{"compound": "Pt2AuZn3", "space_group": "P4/mmm", "system": "at 4.5 GPa", "method": "MACE-MPA-0 (machine-learned potential)", "remark": "without LO-TO splitting", "highest phonon wavenumber at q = 0 (without LO–TO splitting) [1/cm]": 194}
{"compound": "monoclinic AuRb4I2Cl", "space_group": "P2/m", "method": "r2SCAN meta-GGA", "remark": "without LO-TO splitting", "highest phonon wavenumber at q = 0 (without LO–TO splitting) [1/cm]": 101}
{"compound": "triclinic Ag2SrSiS3Se", "space_group": "P1", "system": "on the lattice of BaAg2SiS3Se", "method": "r2SCAN meta-GGA", "remark": "without LO-TO splitting", "highest phonon wavenumber at q = 0 (without LO–TO splitting) [1/cm]": 500}
{"compound": "trigonal RuInTlH6", "space_group": "P312", "method": "r2SCAN meta-GGA", "remark": "without LO-TO splitting", "highest phonon wavenumber at q = 0 (without LO–TO splitting) [1/cm]": 1862}
{"compound": "orthorhombic BTe", "space_group": "Fmm2", "method": "r²SCAN+D3(BJ)", "remark": "without LO-TO splitting", "highest phonon wavenumber at q = 0 (without LO–TO splitting) [1/cm]": 947}
{"compound": "tetragonal GaPt2Zr2Sb", "space_group": "I-42d", "system": "at 4 GPa", "method": "r2SCAN meta-GGA", "remark": "without LO-TO splitting", "highest phonon wavenumber at q = 0 (without LO–TO splitting) [1/cm]": 246}
{"compound": "tetragonal ZrCdNa2O4", "space_group": "I-4", "method": "HSE06 hybrid DFT", "remark": "without LO-TO splitting", "highest phonon wavenumber at q = 0 (without LO–TO splitting) [1/cm]": 720}
{"compound": "CdMgSSe", "space_group": "R3m", "system": "+1.5% biaxial strain in the (0001) plane", "method": "r2SCAN meta-GGA", "remark": "without LO-TO splitting", "highest phonon wavenumber at q = 0 (without LO–TO splitting) [1/cm]": 360}
{"compound": "monoclinic Cd2Zn2OTe3", "space_group": "C2", "method": "r2SCAN meta-GGA", "remark": "without LO-TO splitting", "highest phonon wavenumber at q = 0 (without LO–TO splitting) [1/cm]": 446}
{"compound": "trigonal Ga2NP", "space_group": "P3m1", "method": "DFT (PBEsol)", "remark": "without LO-TO splitting", "highest phonon wavenumber at q = 0 (without LO–TO splitting) [1/cm]": 618}
{"compound": "hexagonal TaVCN", "space_group": "P-6m2", "method": "MACE-MPA-0 (machine-learned potential)", "remark": "without LO-TO splitting", "highest phonon wavenumber at q = 0 (without LO–TO splitting) [1/cm]": 404}
{"compound": "CuAu-ordered InCuS2", "method": "r2SCAN meta-GGA", "remark": "without LO-TO splitting", "highest phonon wavenumber at q = 0 (without LO–TO splitting) [1/cm]": 306, "experiment": "InCuS2 (I-42d): highest zone-centre phonon = 328 cm⁻¹ (infrared spectroscopy)"}